First-principles data

Crystal  Symmetry  Method  Volume [Å³ per atom]  lab value
trigonal Pd₃P₂S₈  P3̄m1  GGA-PBE  26.7  volume 22.54 Å³/atom (diffraction)
alpha-B₆O  -  RPBE  7.5  volume 7.37 Å³/atom (diffraction)
Cr3Si  Pm-3n  r2SCAN0  14.8  volume 11.81 Å³/atom (diffraction)
D023 HfAl₃  -  HSE  16.9  -
C  Fd-3m  GGA-PBE  5.7  volume 5.67 Å³/atom (313 K, diffraction)
tetragonal Tl₂CdSnSe₄  I4̄2m  r2SCAN+rVV10  27.9  -
orthorhombic Ba₂GdInTe₅  Cmc2₁  BEEF-vdW  38.5  volume 35.32 Å³/atom (153 K, diffraction)
Pd2ZrIn  Fm-3m  AM05  17.4  -